| Compound | Symmetry | System | Method | Remark | Result | measured |
|---|---|---|---|---|---|---|
| Tl-In-Zn-Bi compound TlInZn₂Bi₂ | Cm | - | HSE06 | - | DOS near E_F (about ±0.4 eV) 0.347 states/eV per atom | - |
| yttrium scandium oxide (YScO₄) | Cm | -1% (001) biaxial strain | PBEsol | doubtful | average electron effective mass 1.09 m0 | - |
| Mg₃HgN₂O | P4/mmm | - | r²SCAN | doubtful | average distance from the Hg site to its 2 nearest neighbors 2.089 Å | - |
| ZnGaSiN₃ | Cc | - | MACE-MPA-0 (machine-learned potential) | - | G_Hill 106.4 GPa; Young's modulus E in the Hill approximation 265.9 GPa; Hill-averaged Poisson ratio 0.249; v_L (polycrystal) 7.848 km s⁻¹; polycrystalline shear wave velocity 4.534 km s⁻¹; θ_D from elastic constants 674.4 K | - |
| C₁₈H₁₂ | C2/c | - | rVV10 | - | average volume per atom 9 Å3/atom | volume 9.49 Å³/atom (125 K, diffraction) |
| Ti-Ni-Zn compound Ti₂Ni₂Zn₃ | C2/m | - | MACE-MPA-0 (machine-learned potential) | - | average volume per atom 14 Å3/atom | - |
| LaAlO3 | Imma | - | HSE06 | - | theoretical minimum direct band gap 5.283 eV | LaAlO3 (perovskite, R-3c): band gap 5.6 eV |
| Ag₃BrI₂ | Imm2 | - | r²SCAN | - | formation energy from the elements -0.5 eV/atom | - |